Computed values

GLLB-SC gives C2HgN2S2 (P2_1/c) (on the lattice of C2HgN2Se2) a calculated bandgap of 4.4 eV.
CAM-B3LYP predicts that Rb2LaBiTeS3 (Pm) has a calculated bandgap of 5.1 eV.
HSE06 predicts that V3Ag4 (P6/mmm) (on the lattice of V3Pd4) has a calculated bandgap of 0.0 eV.
AM05+U gives Ba3FeBi2O9 (P-3m1) (at 3 GPa) a calculated bandgap of 0.0 eV.
evGW@r2SCAN gives Ba3In2O6 (I4/mmm) a calculated bandgap of 2.1 eV. Experiment gives Ba3In2O6 (I4/mmm) a band gap of 2.8 eV (tetragonal, powder).
HSE06 predicts that CaHgSe2 (R-3m) has a calculated bandgap of 1.3 eV.
HSE06 predicts that BaCd2O3 (Immm) has a calculated bandgap of 1.9 eV.
HSE06 gives Ba4TeS3 (Pm-3m) a calculated bandgap of 2.8 eV.
HSE06 gives RbPtF6 (R-3m) a calculated bandgap of 0.0 eV.
r2SCANh predicts that CaGeO3 (Cmcm) has a calculated bandgap of 4.4 eV.
AM05 predicts that Mn2CoSn (F-43m) (+1% biaxial strain in the (111) plane) has a calculated bandgap of 0.0 eV.
HSE06 gives Hf3Se3S2Te (P1) a calculated bandgap of 1.1 eV.
r2SCANh gives B3 AlP (+0.5% biaxial strain in the (110) plane) a calculated bandgap of 2.4 eV. As measured, unstrained AlP (zincblende, F-43m) has a band gap of 2.4 eV (indirect).
HSE06 gives GaAl2N3 (I4/mmm) (at 5 GPa) a calculated bandgap of 4.2 eV. When GaAl2N3 (alloy, P63mc) is measured, the band gap is 4.87 eV (film, optical transmittance and reflectance).
HSE06 predicts that Mn5NiSn2N2 (I4/mmm) (remark: doubtful) has a calculated bandgap of 0.0 eV.
PBEsol0 gives rhombohedral BiFeO3 (R3c) (-2% biaxial strain in the (0001) plane) a calculated bandgap of 4.2 eV.